Within GLLB-SC, cubic BaCl2 (space group Fm-3m) (+1% uniaxial strain along [001]) is found to have a computed minimum direct band gap of 9.672 eV.
Sc3AlO6 (space group Cm) was studied in PBEsol, where its computed minimum direct band gap equals 3.730 eV.
ordered Sr0.5Ca0.5O (space group P4/mmm, No. 123) was studied in GW (G0W0 from PBE), where its computed minimum direct band gap equals 5.345 eV.
Au4PF (space group P-43m, No. 215) was studied in r2SCANh, where its computed minimum direct band gap equals 1.373 eV.
Within PBEsol, ordered Ga0.5Al0.5Sb (space group Pmc2_1, No. 26) (+1.8% shear deformation between [100] and [010]) is found to have a computed minimum direct band gap of 0.255 eV.
W3MoSe8 (space group P-6m2) (at 4 GPa) was studied in HSE06@PBE, where its computed minimum direct band gap equals 2.032 eV.
Sn3TiS2Se6 (space group P-3m1) was studied in HSE06, where its computed minimum direct band gap equals 0.999 eV.
clinoenstatite-type magnesium metagermanate was studied in HSE06@PBE, where its computed minimum direct band gap equals 4.449 eV. Experiment gives MgGeO3 (Pbca) an optical gap of 5.68 eV (polycrystal, 295 K, diffuse reflectance).
Mg4STe3 (space group P-4m2) was studied in PBE, where its computed minimum direct band gap equals 2.076 eV.
Within GW (G0W0 from PBE), ordered Mg0.5Zn0.5O (space group R3m, No. 160) (+2.4% equibiaxial strain in (0001)) is found to have a computed minimum direct band gap of 3.299 eV. Experimentally, Mg0.5Zn0.5O (alloy, P63mc) has a band gap of 4.5 eV (film).
Within HSE03, boron nitride (space group Fmm2, No. 42) is found to have a computed minimum direct band gap of 5.631 eV. Measurements on BN (hexagonal (layered), P63/mmc) find a smallest direct gap of 6.42 eV (film, 300 K, photocurrent excitation spectroscopy).
Within PBEsol, Ga3P2Sb (space group I-4m2, No. 119) (-1.5% equibiaxial strain in (110)) is found to have a computed minimum direct band gap of 0.396 eV. As measured, Ga3P2Sb (alloy, F-43m) has a band gap of 1.7 eV (film, spectroscopic ellipsometry).
Within PBE0, rutile tin dioxide (under 5 GPa) is found to have a computed minimum direct band gap of 3.726 eV. As measured, SnO2 (rutile, P42/mnm) at ambient pressure has a band gap of 3.7 eV (0 K).
Within HSE06, a nanosheet of ZnSn3O4 (keeping the CdSn3O4 lattice) is found to have a computed minimum direct band gap of 3.584 eV.
YSc2InN4 (space group P4mm) (-2.25% biaxial strain in the (001) plane, other dimensions held) was studied in PBE, where its computed minimum direct band gap equals 0.332 eV.
Within GFN1-xTB (tight binding), rutile TiO2 (space group P42/mnm) (+4.5% shear strain between [001] and [100]) is found to have a computed minimum direct band gap of 1.454 eV. When unstrained TiO2 (rutile, P42/mnm) is measured, the smallest direct gap is 3.2 eV.
scheelite-type NaO4I (space group I41/a) (+3% biaxial strain in the (001) plane) was studied in optB88-vdW, where its computed minimum direct band gap equals 1.417 eV.
Within PBE+D3(BJ), MoSSe (space group P3m1) is found to have a computed minimum direct band gap of 0.882 eV.
Within HSE06@PBE, matlockite-type bismuth oxychloride (ε_[110] = +3%, uniaxial) is found to have a computed minimum direct band gap of 3.823 eV. Measurements on unstrained BiOCl (P4/nmm) find a smallest direct gap of 3.5 eV (298 K, optical absorption).
ordered W0.5Mo0.5SeTe (space group P3m1, No. 156) was studied in PBE, where its computed minimum direct band gap equals 0.643 eV.
Within PBE, sodium disilicate (space group Ccc2, No. 37) (+1% equibiaxial strain in (001)) is found to have a computed minimum direct band gap of 4.401 eV.
Within r2SCAN+rVV10, Zn3GeO4 (space group R3m, No. 160) (+0.5% equibiaxial strain in (0001)) is found to have a computed minimum direct band gap of 1.174 eV.
ilmenite-type lithium niobate (space group R-3, No. 148) was studied in PBE0@PBE, where its computed minimum direct band gap equals 6.583 eV. In the lab, LiNbO3 (R3c) shows a smallest direct gap of 4.3 eV (single crystal, 298 K, direct transition).
Within HSE06@PBE, La4N2Se3 (space group Pnnm, No. 58) (keeping the La4N2S3 lattice) is found to have a computed minimum direct band gap of 2.318 eV.
In3PAs2 (space group P3m1) was studied in HSE06, where its computed minimum direct band gap equals 0.195 eV. As measured, In3PAs2 (alloy, F-43m) has a band gap of 0.7 eV (0 K, transmission edge and photoluminescence).
Within PBE, InAlO3 (space group C2/m) is found to have a computed minimum direct band gap of 2.354 eV.
Within PBE0@PBE, BeCd2SSe2 (space group Imm2) is found to have a computed minimum direct band gap of 2.594 eV.
LiCo2O4 (space group Imma, No. 74) was studied in r2SCAN, where its computed minimum direct band gap equals 0.565 eV.
Sn2S3Se (space group P3m1) (+0.5% biaxial strain in the (0001) plane) was studied in r2SCAN+D3(BJ), where its computed minimum direct band gap equals 1.357 eV.
Within HSE06, LaGeNO2 (space group I2_12_12_1, No. 24) is found to have a computed minimum direct band gap of 1.116 eV.
CdI2-type hafnium disulfide was studied in HSE06, where its computed minimum direct band gap equals 2.691 eV.
ordered In0.25Ga0.75P0.75As0.25 (space group Amm2, No. 38) was studied in r2SCAN+D3(BJ)-ATM, where its computed minimum direct band gap equals 1.384 eV.